Calculated properties

crystal	space group	system	theory	remark	result	experimental value
barium cobalt tantalum oxide (Ba4CoTaO8)	No. 65	-	PBE+U	-	formation energy -2.95 eV/atom	-
HfSSe	P3m1	-	DFT-HSE06	-	calculated band gap 1.29 eV	-
RbAgI2	P-3m1	at 2 GPa	DFT-PBE	-	volume 35.6 Å³/atom	-
ordered WS1.5Se0.5	No. 156	on the lattice of Ge2S3Se	DFT (LDA)	-	density of states within about 0.4 eV of the Fermi level 0.486 states/eV per atom	-
SiO2	P6322	+0.75% biaxial strain in the (11-20) plane	DFT-PBE	-	volume 16.4 Å³/atom	unstrained SiO2 (P3221): volume = 12.56 Å³/atom (298 K, diffraction)
intermetallic PbBi	No. 166	-	DFT-PBE	doubtful	energy relative to the P4/mmm structure 7.14 meV/atom	-
MnHg3OF6	No. 186	-	PBE+U	-	net magnetic moment 0.46 μB/atom	-
NbSiC2	No. 156	-	DFT-PBEsol	-	density of states within about 0.2 eV of the Fermi level 0.586 states/eV per atom; mean Fermi velocity 3.060 10⁵ m/s	-